When HgZn4SSe4 in I-4m2 is calculated with PET-OMAD-S+D3(BJ) (machine-learned potential), the shear modulus (Hill average) is 24.55 GPa, the Young's modulus (Hill average) is 65.70 GPa, the elastic constant C11 is 106.5 GPa, the elastic constant C12 is 36.75 GPa, the elastic constant C13 is 58.10 GPa and the elastic constant C33 is 88.77 GPa.

When AlZr2Ti in P4/mmm, tetragonal is calculated with OFR2, the density of states within about 0.2 eV of the Fermi level is 1.064 states/eV per atom and the mean Fermi velocity is 3.239 10⁵ m/s.

As measured, RuAl2 (orthorhombic TiSi2 type, Fddd) has a Debye temperature of 520 K (ceramic, from elastic constants, ultrasonic pulse echo). When RuAl2 in I4/mmm, tetragonal is calculated with r²SCAN, the elastic constant C44 is 183.0 GPa, the Poisson's ratio (Hill average) is 0.203, the longitudinal speed of sound in a polycrystal is 7.664 km/s, the transverse speed of sound in a polycrystal is 4.679 km/s and the elastic Debye temperature is 642.9 K.

We ran r²SCAN on CdZn3O4 in R3m and found that its lattice constant a is 3.282 Å, its lattice constant c is 32.91 Å, its density is 6.047 g/cm³ and its mean distance to the nearest neighbour is 1.983 Å.

When ZnMg3S3Se in R3m, rhombohedral is calculated with r²SCAN, the density is 2.864 g/cm³, the mean distance to the nearest neighbour is 2.423 Å, the lattice constant a is 3.999 Å, the lattice constant c is 39.38 Å and the mean distance from the Zn site to its 4 nearest neighbours is 2.395 Å.

When InB3P2Sb2 in C2, monoclinic is calculated with PET-OMat-S (machine-learned potential), the formation energy is 0.22 eV per atom.

We ran HSE06 on CaLaPd2As2 in P-3m1 and found that its bulk modulus is 84 GPa.

When W4Rh in R-3m, rhombohedral is calculated with vdW-DF-C09 (remark: doubtful: it includes the strain energy of another functional's geometry), the formation energy is 0.17 eV per atom.

When In4NP3 in P3m1, trigonal is calculated with r²SCAN, the calculated band gap is 0.00 eV.

When WGe5C6 in C222, orthorhombic (P = 12 GPa) is calculated with AM05, the volume is 11.8 Å³ per atom.

We ran GGA-PBEsol on Y2Ru4Ge2AsP in Amm2, orthorhombic (remark: doubtful: it relaxed to a cell whose proportions differ from the given one's by over 8%) and found that its density of states within about 0.4 eV of the Fermi level is 0.407 states/eV per atom, its shear modulus (Hill average) is 83.96 GPa, its Young's modulus (Hill average) is 214.5 GPa, its highest zone-centre vibration of the computed cell is 386.2 cm⁻¹, its energy of mixing from YRu2GeP and YRu2GeAs in the I4mm structure is 1.813 meV/atom and its Poisson's ratio (Hill average) is 0.277.

We ran N12 on Y2CoSn3 in Cm, monoclinic and found that its density of states within about 0.2 eV of the Fermi level is 0.612 states/eV per atom.